Simulation summary

Crystal & Symmetry & Case & Functional & Remark & Result & experimental value \\
\hline
Sn₄S₅Se₃ & P1, No. 1 & - & PBE+D3(BJ) & - & calculated largest energy gap near the Fermi level 0.669 eV; calculated occupied-unoccupied gap 0.669 eV & SnS1.25Se0.75 (alloy, P-3m1): optical gap = 1.71 eV (300 K, piezoreflectance) \\
NiRu₃Si₈ & Pm-3m, No. 221 & - & GGA-PBEsol & - & atomic volume 14 Å3/atom & - \\
Lu2CdS4 & Fd-3m & - & GGA-PBEsol & - & calculated largest energy gap near the Fermi level 0.907 eV; calculated occupied-unoccupied gap 0.907 eV & band gap = 2.5 eV (powder, 300 K, optical) \\
orthorhombic tungsten hemicarbide & - & (001) facet, film 7.8 angstroms in thickness & GGA-PBEsol & - & density of states within about 0.2 eV of the Fermi energy 0.620 states/eV per atom & - \\
rhombohedral Bi & R-3m & (10-11) surface, 11.3 Å film & optB86b-vdW & doubtful & density of states within about 0.2 eV of the Fermi energy 0.189 states/eV per atom & - \\
Mg₂CdZnO₄ & P3m1, No. 156 & - & MACE-MPA-0+D3(BJ) (machine-learned potential) & - & bulk modulus K 114 GPa & - \\
rock-salt TiN & Fm-3m & (110) surface, 8.9 Å film & LDA & doubtful: it includes the strain energy of another functional's geometry & surface energy γ 3.2 J/m² & - \\
VMo₃N₄ & P-3m1, No. 164 & substitutional Mn impurity at the vanadium site, 1/4 substitution & GGA-PBEsol & doubtful & length of lattice vector a 2.811 Å; cell parameter along the c axis 11.02 Å; ⟨d_NN⟩ (dopant site, 6-fold coordination) 2.076 Å; relative change in mean atomic volume -0.439 % & - \\
Pt₂Sn₃ & P6₃/mmc, No. 194 & (0001) facet, film 6.5 angstroms in thickness & r²SCAN & - & vacuum work function 3.9 eV & - \\
VSbO5 & Pm & - & LDA & - & atomic volume 12 Å3/atom & - \\
Sn₂SSe & Pmn2₁, No. 31 & (100) facet, film 4.1 angstroms in thickness & LDA & - & calculated minimum vertical band gap 0.925 eV & - \\
In₄Ga₄Se₅S₃ & - & two-dimensional structure & GGA-PBE & - & mean NN distance 2.481 Å; z_max − z_min of the atomic positions 5.266 Å; length of lattice vector a 3.855 Å; b lattice parameter 13.44 Å; mean bond length at the In site for 4-fold coordination 2.639 Å; mean bond length at the Ga site for 4-fold coordination 2.497 Å & - \\